1. olivine LiFeAsO4 [Pnma, orthorhombic]: r²SCAN+U mean Fe spin moment together with the spin it induces in its surroundings 4 Bohr magnetons
2. TaNb2Pd [P4mm]: r2SCAN V_zz at the Ta nucleus 8.52 ×10²¹ V/m², asymmetry parameter of the electric field gradient at Ta 0.00, Ta NQCC (absolute value) 653 MHz, highest NQR transition frequency for Ta 140 MHz, V_zz at the Pd nucleus -6.41 ×10²¹ V/m², asymmetry parameter of the electric field gradient at Pd 0.00
3. CaEu2Cu2O6 [C2/c, monoclinic]: r²SCAN+U enthalpy of formation -2.3 eV per atom
4. Pd5AlSe [P4/mmm, tetragonal]: r2SCAN ε_2^inter(3 eV) 11, ε_2^inter(5 eV) 5.3
5. Pd2NiGa [Fm-3m]: r2SCAN N(E_F) 0.61 per eV per atom
6. Tl4TeS [C2/c]: r²SCAN+rVV10 V_zz at the Te nucleus -13.6 ×10²¹ V/m², asymmetry parameter of the electric field gradient at Te 0.27, V_zz at the S nucleus -0.62 ×10²¹ V/m², asymmetry parameter of the electric field gradient at S 0.57, S NQCC (absolute value) 1.04 MHz, highest NQR transition frequency for S 0.546 MHz
7. IrTa(PO4)3 [P1, triclinic]: r²SCAN shifted to the HSE06 gap RI at 589 nm (34° from the c axis) 1.41, RI at 589 nm (58° from the c axis) 1.49, principal refractive index at 589 nm (23° from a) 1.61
8. GeTa(PO4)3 [R3c, rhombohedral]: r2SCAN average Bader charge of Ge 2.76 e, average Bader charge of Ta 3.18 e, average Bader charge of P 3.93 e, average Bader charge of O -1.48 e
9. PbCd3Cl8 [R-3m, rhombohedral]: r²SCAN+rVV10 m_e* 0.47 mₑ
10. rutile-type SiO2: HSE06 calculated direct gap E_g^dir 7.66 eV, bandgap calculated with spin–orbit coupling (SOC) 7.66 eV [lab value: optical gap = 8.75 eV (single crystal, 290 K, optical absorption threshold)]
11. BaMg5Pt2 [Immm, orthorhombic]: r2SCAN incompressibility 47 GPa
12. MgGeO3 ilmenite: r²SCAN shifted to the HSE06 gap optical absorption edge at 1 μm⁻¹ (direct transitions only) 6.09 eV, calculated excess of the optical onset over the energy gap 0.15 eV, optical absorption edge at 10 μm⁻¹ (direct transitions only) 6.63 eV, optical absorption coefficient for vertical transitions at a wavelength of 589 nm 0.00 per μm, ideal solar cell efficiency η (thickness L = 0.5 μm, direct absorption) 0.0 %
13. LaMg6In6 [Immm, orthorhombic]: r2SCAN unscreened free-carrier plasma energy ħω_p 4.50 eV, minimum unscreened plasma energy over polarizations 3.94 eV, lowest plasmon excitation energy 11.41 eV, localised surface plasmon Q factor (−ε_1/ε_2) for 633 nm light 0.61, α_s (opaque sample) 26 %, VLT (10 nm film) 15 %
14. CaSi(BO3)2 [R-3]: HSE06 calculated direct gap E_g^dir 7.96 eV, bandgap calculated with spin–orbit coupling (SOC) 7.86 eV
15. ordered Ba1.5Sr0.5PN3 [P-3m1, trigonal]: r2SCAN average Bader charge of Ba 1.51 e, average Bader charge of Sr 1.55 e, average Bader charge of P 3.13 e, average Bader charge of N -2.06 e
16. Nb3CoC [Cmcm, orthorhombic]: r2SCAN maximum spin moment within an atomic sphere 1.35 Bohr magnetons